First-principles data

## Cu–Rh pair (neutral atoms, isolated), lowest potential curve found, separated-atom asymptote set to zero
scalar-relativistic ωB97M-V results
remark: not checked against measurements
two-body interaction energy at 0.3 Å separation: 8265.5 eV
two-body interaction energy at 0.35 Å separation: 5551.8 eV
two-body interaction energy at 0.4 Å separation: 3844.1 eV
two-body interaction energy at 0.45 Å separation: 2755.4 eV
two-body interaction energy at 0.5 Å separation: 2020.8 eV
two-body interaction energy at 0.6 Å separation: 1053.1 eV

## Mn substituting for Si at the (011) twin boundary in C54 TiSi2, 3.53 solute atoms per nm², with a the shortest axis and c the longest
LDA results
remark: the functionals differ on the solute's moment
magnetic moment of the Mn solute: 1.17 μ_B

## Ir(acac)(CO)2 adsorbed on Ir(111) precovered with 2.5 acac per nm², 1.61 nm² cell, acac: acetylacetonate
r²SCAN+rVV10//rev-vdW-DF2 results
remark: the same calculation in rev-vdW-DF2 missed its lab check on clean surfaces
chemisorption or physisorption energy (negative if bound): -2.08 eV
coverage-induced change in adsorption energy from the clean surface (positive if weaker): 1.49 eV

## bare TiN(100), reaction WCl5 → WCl4* + Cl*, 1.16 nm² cell, gas at 10 Pa
transition-state theory on optB88-vdW//r²SCAN+rVV10 results
remark: r2SCAN+rVV10 missed its lab check on sticking probabilities; the product can fall back, so it assumes a further step that takes 1 s
base-10 logarithm of the per-site net rate in s⁻¹ at 150 °C, assuming no competing reactions: 1.6
base-10 logarithm of the per-site net rate in s⁻¹ at 250 °C, assuming no competing reactions: 1.4
base-10 logarithm of the per-site net rate in s⁻¹ at 350 °C, assuming no competing reactions: 1.2
base-10 logarithm of the per-site net rate in s⁻¹ at 450 °C, assuming no competing reactions: 1.1

## the gas-phase dissociation InMe(OEt)⁻ → In(OEt) + CH3⁻
ωB97M-V//ωB97X-D3(BJ) results
remark: not checked against measurements
dissociation energy D_0: 2.38 eV

## interstitial H2 in amorphous Ga-Zn-O (Ga:Zn = 5:1), average over sites adjacent to voids
HSE06 (relaxed in HSE06) + transition-state theory with r²SCAN prefactors results
remark: a learned potential made the glass; not checked against measurements
lg of the lowest-barrier H2 → metal–H + hydroxyl rate in s⁻¹, 0 charge state, 100 °C: 0.6
lg of the lowest-barrier H2 → metal–H + hydroxyl rate in s⁻¹, 0 charge state, 250 °C: 3.8
lg of the lowest-barrier H2 → metal–H + hydroxyl rate in s⁻¹, 0 charge state, 400 °C: 5.6

## monoclinic HfO2 (P21/c), interstitial S, in the lowest form on its migration path
PBEsol results
remark: a rival form or path lies close; not checked against measurements
lowest principal value of the defect elastic dipole, q = +2, Fermi energy at the valence-band maximum (expansion positive): 7.1 eV
intermediate principal value of the force dipole tensor (elastic dipole, positive for dilation of the crystal) in the +2 charge state, EF at the valence band top: 11.2 eV
highest elastic dipole principal value for the defect with charge +2, Fermi level at the top of the valence band (expansion positive): 19.4 eV

## tantalum(III) nitride (P-62m, no. 189), O(i) diffusion, via kick-out of N by O, along the slowest diffusion direction, in the (001) plane
r²SCAN+rVV10 + harmonic transition-state theory on rescaled r²SCAN geometries and vibrations results
remark: not checked against measurements; a lower path may have been missed
base-10 logarithm of the diffusivity D (m²/s) at 100 °C: -73.6
base-10 logarithm of the diffusivity D (m²/s) at 400 °C: -43.3
base-10 logarithm of the diffusivity D (m²/s) at 800 °C: -29.2
diffusion activation energy Q (from the slope of the Arrhenius plot at 400 °C): 5.04 eV
log10 of the diffusion pre-exponential factor D0 (m²/s) at 400 °C: -5.6

## β-Si3N4(0001) (6.0 NH2/nm², 6.0 NH/nm²), surface N atom (bonded to H and Si, and to Si of the adsorbate; donating an H bond to N; level with the adsorbate-free surface's top heavy atom) beside the adsorbed product of the step N-Si(SiCl3)Cl2* + NH3 → N-Si(SiCl3)Cl(NH2)* + HCl (earlier: Si2Cl6 binds at N-H and loses Cl as HCl; SiCl3 = trichlorosilyl), surface coverage 0.67 nm⁻²
HSE06 ΔSCF on r²SCAN+rVV10 geometries results
remark: its lab check passed, but had no case like this; the product may have lower forms
N 1s BE (vs. E_vac of the adsorbate-free surface, one-point calibration to experiment): 401.59 eV
ΔBE(N 1s) vs. the substrate peak: 1.15 eV

## methyl-terminated amorphous SiO2 with residual OH (2.8 Si-CH3 and 1.4 OH per nm²), a model of SiOCH, reaction OH* + iPrOH → OiPr* + H2O (iPrOH = isopropanol), at a gas pressure of 10 Pa, in a 1.45 nm² simulation cell
transition-state theory on optB88-vdW//r²SCAN+rVV10 results
remark: not checked against measurements; one patch of a glass that a learned potential made; the slab may have a lower form
250 °C desorption rate constant of the gaseous product, as log10(k/s⁻¹): 13.0

## gas-phase dissociative ionization e⁻ + W(tBu)Cl5 → W(tBu)Cl4⁺ + Cl + 2 e⁻
ωB97M-V//ωB97X-D3(BJ) results
remark: not checked against measurements; a ground state's spin is unsure
thermochemical threshold at 0 K: 9.82 eV

## In-Ga-Zn oxide (amorphous, 1:3:6 metal atomic ratio), O atom (bonded to 2 Ga and 1 Zn at 1.79 to 2.34 Å), defect-free, melt-quenched sample 2
HSE06 on r²SCAN geometries results
remark: such values missed their lab check; a learned potential made the glass
¹⁷O QCC (C_Q): 4.93 MHz

## In-Ga-Zn oxide (amorphous, 5:1:3 metal atomic ratio), O atom (bonded to 2 In and 1 Zn; to 2 In and 2 Zn without the defect; 3.71 Å from the defect) at interstitial H (charge -1; as a hydroxyl; nearest metals In at 2.5 Å, In at 2.6 Å, In at 2.6 Å, In at 2.7 Å and Zn at 3.4 Å)
LAK on r²SCAN geometries results
remark: such values missed their lab check; a learned potential made the glass; it may ionize in a larger cell; metals trap two of the electrons, and in HSE06 such forms are almost never as stable as charge +1; includes a lasting rearrangement of the glass
¹⁷O QCC (C_Q): 3.30 MHz

## gaseous Hf(iPr)Cl3⁻, doublet, anion of: trichloro(isopropyl)hafnium
ωB97X-D3(BJ) results
center–ligand internuclear distance R(Hf–C): 2.258 Å
center–ligand internuclear distance R(Hf–Cl): 2.433 Å
C-Hf-Cl bond angle (min.): 93 deg
largest carbon–hafnium–chlorine bond angle: 132 deg
smallest angle subtended at hafnium by two bonded chlorine atoms: 100 deg
largest chlorine–hafnium–chlorine bond angle: 147 deg

## Cu3Au-type SnNi3
RPBE results
unit-cell parameter a: 3.769 Å
observed: a = 3.735 Å (diffraction)

## elemental tantalum (Im-3m, no. 229), free-standing [100] NW (diameter 0.79 nm), 9-atom repeat unit, axial transport at 300 K
PBEsol on rescaled r²SCAN geometries results
remark: not checked against measurements; functionals differ widely on its moments; its moments gain little, and may vanish with more k-points
ballistic conductance: 11.8 G₀
ballistic Landauer conductance per cross-sectional area G/A: 1.89 ×10¹⁵ S/m²
conductance per unit cross section relative to bulk in the ballistic limit: 1.02
conductivity relative to bulk at the same constant relaxation time: 0.806

## tungstenite (tungsten(IV) sulfide) (P63/mmc, no. 194), substitutional Ir on the W site, atoms exchanged with reservoirs of the pure elements
HSE06 results
remark: a hybrid suits this metal reservoir poorly; not checked against measurements
defect formation energy at mid-gap: 4.08 eV
favoured charge state with the Fermi energy at the middle of the band gap: -1 e
formation energy E_f of the defect with charge +1 for a Fermi level at the top of the valence band: 3.85 eV
formation energy E_f of the defect with charge 0 for a Fermi level at the top of the valence band: 4.15 eV
formation energy E_f of the defect with charge -1 for a Fermi level at the top of the valence band: 4.87 eV

## reaction CH4* → CH3* + H* on Ru(0001) precovered with 6.9 CH3 per nm², simulation cell of 1.02 nm² in the surface plane
RPBE//rev-vdW-DF2 results
remark: the reactant is unbound in this method, so this means little
transition-state energy relative to the adsorbed reactant: 1.21 eV

## Si(111):Cl with one Cl per top Si, etch step (*Si)3SiCl + Cl2(g) → (*Si)2SiCl2 + *SiCl (Cl2 breaking the Si-Si back bond), lateral cell area of 1.15 nm²
rev-vdW-DF2//r²SCAN+rVV10 results
remark: not checked against measurements
E_ads before reaction (negative = bound): -0.15 eV

## amorphous TiO2 with 4.1 OH per nm², reaction C2H3O2* + H2O → AcOH + OH* at a full inhibitor layer of acetic acid (bound by AcOH + OH* → C2H3O2* + H2O; 4.1 per nm²), 1.46 nm² cell
rev-vdW-DF2//r²SCAN+rVV10 results
remark: r2SCAN+rVV10 missed its lab check on layers' densities and losses; includes a rearrangement of the surface; one patch of a glass that a learned potential made
surface reaction barrier starting from the adsorbed state: 0.01 eV

## pristine Au(111), ordered monolayer of the thiol C6HF5S (R-SH → RS* + ½ H2, R = pentafluorophenyl), 3.43 × 10¹⁴ molecules/cm², 2 per cell
r²SCAN+rVV10 on rev-vdW-DF2 geometries results
remark: this kind of calculation missed its lab check; without the metal adatoms that real thiolates bind; such changes were mostly too negative; without the herringbone reconstruction
work function change upon coating: 0.21 eV

## B4 zinc monoxide, interstitial O, charge +1, C1 symmetry, local vibrational mode: the only one, mainly a stretch of O-O
r2SCAN results
remark: its lab check passed, but had no case like this; a nearby empty level may soften the modes too much
ω_harm: 1015 cm^-1
¹⁸O-labelled mode wavenumber in the harmonic approximation (label replacing the ¹⁶O of the defect): 986 cm^-1
harmonic vibrational frequency with one ¹⁶O atom 1.36 Å from the defect's O replaced by ¹⁸O: 987 cm^-1

## aluminium (Fm-3m, no. 225), N bound to a monovacancy, N coordinated by 4 Al
r2SCAN results
remark: rough, from a coarse k-mesh
defect relaxation volume: 7.3 Å3

## HF + Sc(OH)2(OScF(OH)(H2O))(H2O) → ScF2(OH)(H2O) + Sc(OH)3(H2O) in aqueous solution, solutes in molecular (undissociated) form, 1 M in pure water, implicit solvation only
PBE0-D3(BJ)/SMD//B3LYP-D4 results
remark: checked against only a few measurements; the continuum hydrates HF too weakly
ΔrG(25 °C): -25.4 kJ mol⁻¹

## amorphous In-Ga oxide (In:Ga = 1:5), Ga atom (with a share of the trapped electrons; neighbours O at 1.92, 1.96, 2.03 and 2.18 Å; nearest metal Ga at 2.48 Å; 4.47 Å from the defect) at interstitial H (charge -1; as a hydroxyl; nearest metals Ga at 2.4 Å, Ga at 2.4 Å, In at 2.5 Å, In at 2.6 Å and Ga at 3.0 Å)
r²SCAN ΔSCF results
remark: not checked against measurements; a learned potential made the glass; metals trap two of the electrons, and in HSE06 such forms are almost never as stable as charge +1; without the cell's charged background, about 0.2 eV higher per unit of positive charge
ΔBE(Ga 2p) relative to the Ga mean in the defect-free film: -0.30 eV

## In-Ga-Zn oxide (amorphous, 1:3:2 metal atomic ratio), Zn atom (bonded to 4 O; 2.56 Å from the defect) at interstitial H (charge -1; as a hydroxyl; nearest metals Zn at 2.6 Å, Ga at 2.6 Å, Ga at 2.7 Å, In at 3.3 Å and In at 3.3 Å)
r2SCAN results
remark: not checked against measurements; a learned potential made the glass; metals trap two of the electrons, and in HSE06 such forms are almost never as stable as charge +1; without the cell's charged background, about 0.2 eV higher per unit of positive charge; with the core hole its sign may differ
Zn 1s XPS binding energy shift (initial-state approximation) referenced to the mean of all Zn sites in the defect-free film: 0.28 eV
initial-state Zn 1s core-level shift (CLS) from the same atom's binding energy in the pristine structure: 0.25 eV

## splitting of adsorbed Al(CH3CH(CH2)CH3)3F into surface-bound Al(CH3CH(CH2)CH3)3 and one fluorine adatom on the aluminum-terminated (110) face of Al3Ta
rev-vdW-DF2 results
remark: this method missed its lab check
transition-state energy relative to the adsorbed reactant: 0.99 eV

## gas-phase reaction CoCp(CO) + Si(NH2)4 → CoH(NHSi(NH2)3)Cp(CO), second reactant: a molecular model of an amino group; surface modeled: silicon nitride
PW6B95-D3(BJ)//ωB97X-D3(BJ) results
remark: not checked against measurements
molar reaction enthalpy ΔrH at T = 298 K: 67.5 kJ mol⁻¹

## Cl/Cu(100) with 11.8 Cl atoms nm⁻² adsorbed on the originally clean surface, removal of one surface atom as CuCl(g), lateral cell area of 1.01 nm²
rev-vdW-DF2//r²SCAN+rVV10 results
remark: not checked against measurements; a rebuilt layer, which a real surface needn't reach; an upper bound
lowest-energy removal cost among the sites examined, any ligands taken off the surface: 2.63 eV

## HfO2 with tungsten on 12.5% of its cation sites and charge-compensating vacancies on 6.25% of its cation sites, in the polar orthorhombic Pca2_1 phase, σ = 0, one Hf26W4O64 SQS supercell, coherent polarization reversal with polar/spacer layer exchange
LDA results
remark: not checked against measurements
ferroelectric switching barrier: 77.8 meV per formula unit
E_reversed − E_initial (dopants fixed in place): -1.3 meV per formula unit
ferroelectric polarization Ps along c, half of the total reversal 2P_s: 52.4 μC cm⁻²

## wurtzite Al0.75Sc0.25N with B on 4.17% of the cation sites, stress-free, one quasi-random Al34Sc12B2N48 cell
r²SCAN+rVV10 results
mass density: 3.382 g/cm^3
effective polar phonon frequency perpendicular to c: 614 cm^-1
effective polar phonon frequency along the c axis: 506 cm^-1

## gallium-doped zinc blende AlN, 66.7 at.% on the cation sublattice, no applied stress, one SQS realization with cell contents Ga32Al16N48
HSE06 on r²SCAN+rVV10 geometries results
remark: not checked against measurements
energy difference from the wurtzite phase, E − E_wurtzite: 25.1 meV per formula unit